At the PET-OMat-S+D3(BJ) (machine-learned potential) level, orthorhombic ZnTiO3 (Pna21) (+3% (001) biaxial strain) (remark: without LO-TO splitting) shows a top optical phonon of 750 cm-1.

At the AM05 level, V5B2Si T2 phase (-1% (001) biaxial strain) shows a density of states within about 0.4 eV of the Fermi level of 0.452 states/eV per atom, an energy relative to the unstrained cell of 3.786 meV/atom and a mean in-plane stress, positive in tension of -5.742 GPa.

According to DFT (PBE), rhombohedral Ca2PI (R-3m) (-1.2% [11-20] uniaxial strain) (remark: doubtful) has a mean electron mass of 0.48 m_e.

According to MACE-MPA-0 (machine-learned potential), cubic CaSrTi2O6 (Fm-3m) (remark: without LO-TO splitting) has a top optical phonon of 840 cm-1.

At the HSE06@PBE level, trigonal Mo4SSe7 (P3m1) shows a calculated band gap of 1.12 eV.

In experiments on NiSi (Pnma) at ambient pressure, the volume is 12.10 Å³/atom (diffraction). According to DFT (PBEsol), NiSi (Pmmn) (at 8 GPa) has a volume of 10.8 Å³/atom.

According to DFT-LDA, rock-salt ScN (Fm-3m) (+1.5% (001) biaxial strain) has a lowest optical phonon at the zone centre (negative if imaginary) of 265.1 cm⁻¹.

At the DFT (PBEsol) level, rhombohedral Cr4S3Se3 (R3) (+0.8% [0001] uniaxial strain) (remark: doubtful: the gap is so narrow that the bands may be inverted) shows a mean electron mass of 0.26 m_e.